At the r2SCAN+U level, Sr3FeRhO7 [I4mm] shows a net magnetic moment μ of 0.00 μB per atom. At the r2SCAN level, a (110)-oriented Ba6ZrO8 surface [Fm-3m, No. 225] (terminated by a half-occupied layer of Ba over 2 O) shows a surface relaxation Δz of the outer Ba atoms (relative to the slab center, outward positive) of -0.18 Å. According to r2SCAN, a (310)-oriented Ta5As4 surface [I4/m, No. 87] (terminated by As (out of TaAs) over Ta, As, Ta (out of TaAs) and Ta) has an average surface stress (fxx + fyy)/2 (positive in tension) of -0.3 N/m. According to HSE06, an indium substitutional on cadmium (In_Cd) in Ag2CdO4 [I41/a, No. 88] (remark: further charges may be stable) has an ε(+/0) − Ev of 2.03 eV and an Ec − ε(+/0) of 0.13 eV. At the PBE0 level, the sulfur–nitrogen complex (S_O–N_O) in m-HfO2 (remark: the host may rearrange around N_O–S_O(+3); a level of N_O–S_O may be missing) shows an E_bind (energy released on pairing) for N_O⁺ + S_O²⁺ → (N_O–S_O)³⁺ of 2.15 eV. According to HSE06, a (001)-oriented Ca2Al2SiO7 surface [P21, No. 4] (terminated by O over CaSiO, from the bulk band edges) has an EA of 1.87 eV. According to r2SCAN+rVV10, the (100) surface of BaMnS2 [Cmcm] (ending in BaMnS2 over BaMnS2, from the bulk band edges) has an EA of 2.72 eV. At the r2SCAN level, the silicon–iron complex (Si_Ga–Fe_Ga) in GaN shows an E_bind (energy released on pairing) for Fe_Ga⁰ + Si_Ga⁺ → (Fe_Ga–Si_Ga)⁺ of 0.04 eV and an E_bind (energy released on pairing) for Fe_Ga⁻ + Si_Ga⁺ → (Fe_Ga–Si_Ga)⁰ of 0.60 eV. At the HSE06 level, Se vacancy in Sc2TeSe2 [Immm] (remark: further charges may be stable) shows an ε(2+/0) − Ev of 1.17 eV and an Ec − ε(2+/0) of 0.17 eV. At the DD-RSH-CAM level, a selenium substitutional on phosphorus (Se_P) in Ba3Sn2P4 [P21/c, No. 14] (Wyckoff 4e, x = 0.07, y = 0.68, z = 0.2) (remark: further charges may be stable) shows an ε(+/−) − Ev of 1.38 eV and an Ec − ε(+/−) of 0.05 eV. At the r2SCAN+rVV10 level, a (011)-oriented BaYAgSe2S surface [Cmcm, No. 63] (terminated by Ag over Se, from the bulk band edges) shows an EA of 3.74 eV. According to r2SCAN, a (010)-oriented V2B3 surface [Cmcm, No. 63] (terminated by V over B) has a specific surface energy of 3.74 J/m^2. At the r2SCAN+rVV10 with HSE06 band edges level, a strontium-site vacancy (V_Sr) in SrPTe3 [P21/c, No. 14] (Δμ at the growth limit of lowest defect ΔHf) (remark: further charges may be stable) shows a formation energy with the Fermi level at midgap of 1.25 eV. At the r2SCAN level, a small electron polaron in gamma-Si3N4 [Fd-3m, No. 227] (remark: no self-trapped carrier was found) shows an EST of 0.00 eV. At the r2SCAN with HSE06 band edges level, a native lutetium interstitial (Lu_i) in bixbyite Lu2O3 (remark: further charges may be stable) shows a number of unpaired electrons in the +3 charge state of 0.00, a number of unpaired electrons in the +2 charge state of 1 and a number of unpaired electrons in the +1 charge state of 0.00. At the HSE06 level, the (010) surface of brookite TiO2 [Pbca] (ending in O over Ti, from the bulk band edges) shows an EA of 4.88 eV. As measured, TiO2 (phase not stated) has an electron affinity of 4 eV. At the r2SCAN level, a (210)-oriented NbCoAs surface [Pnma, No. 62] (terminated by As over Nb) shows an average surface stress (fxx + fyy)/2 (positive in tension) of 2.8 N/m. At the r2SCAN with HSE06 band edges level, a zinc-site vacancy (V_Zn) in MgCd2ZnO4 [Imma, No. 74] shows a number of unpaired electrons in the -1 charge state of 1 and a number of unpaired electrons in the -2 charge state of 0.00. According to r2SCAN, diffusion of interstitial phosphorus in AlN (-1 charge state) has a 3D migration energy barrier Em of 1.42 eV. According to r2SCAN, the (100) surface of TaW8Mo3 [C2/m] (ending in half a plane of TaMo over WMo) has a workfunction of 3.82 eV. According to r2SCAN with HSE06 band edges, Sr on Y's site in cubic Y2O3 [Ia-3] (site 8a at 0 0 0, in the growth that favours it most) (remark: further charges may be stable) has a ΔEf(q = +1) with the Fermi energy at the VBM of 2.22 eV, a ΔEf(q = 0) with the Fermi energy at the VBM of 1.79 eV and a ΔEf(q = -1) with the Fermi energy at the VBM of 2.82 eV. According to r2SCAN, a (0001)-oriented BaTl2 surface [P63/mmc, No. 194] (terminated by Tl over Tl) has a workfunction of 3.75 eV. At the r2SCAN level, a (110)-oriented Ga4Al5 surface [Cmmm, No. 65] (terminated by GaAl2 over Ga) shows a surface relaxation Δz of the outer Ga atoms (relative to the slab center, outward positive) of 0.12 Å and a surface relaxation Δz of the outer Al atoms (relative to the slab center, outward positive) of -0.04 Å. At the r2SCAN+rVV10 level, β-Pb3(PO4)2 shows an atomic volume of 13.3 A^3/atom. When Pb3(PO4)2 (C2/c) is measured, the volume is 15.05 Å³/atom (diffraction). According to r2SCAN, a (100)-oriented K2VO2F3 surface [Pnma, No. 62] (terminated by 2 O over K, F, V and KF, from the bulk band edges) has an EA of 3.40 eV. At the r2SCAN level, a (10-1)-oriented Ba4Cu2O7 surface [P21/c, No. 14] (terminated by Ba over O, O and CuO) shows a surface relaxation Δz of the outer Ba atoms (relative to the slab center, outward positive) of -0.03 Å. At the r2SCAN+U level, a (100)-oriented NiSb2O4 surface [P42/mbc, No. 135] (terminated by SbO2 (out of Sb2O2) over Sb (out of Sb2O2) and O) shows a specific surface energy of 0.49 J/m^2. At the r2SCAN level, a (10-11)-oriented Hf2CN surface [R-3m, No. 166] (terminated by a half-occupied layer of N over Hf) shows a workfunction of 3.67 eV. According to r2SCAN on a learned potential's paths, V_Nb migration in A15 Nb3Ge (path: the easiest) has a diffusion barrier of 0.58 eV. At the r2SCAN level, a (001)-oriented La3Ag surface [P4/mmm, No. 123] (terminated by La over La and Ag) shows a workfunction of 2.75 eV. According to r2SCAN+rVV10 with HSE06 band edges, a fluorine substitutional on iodine (F_I) in Rb3Tl2I5 [C2/m, No. 12] (most favourable growth environment for this defect, position 4i, (x, y, z) = (0.2, 0, 0.31)) (remark: further charges may be stable) has a ΔEf(q = 0) with the Fermi energy at the VBM of 0.71 eV. At the r2SCAN level, the (001) surface of LaCuZn2 [Cmcm] (ending in Zn over LaCu) shows a surface relaxation Δz of the outer Zn atoms (relative to the slab center, outward positive) of -0.27 Å.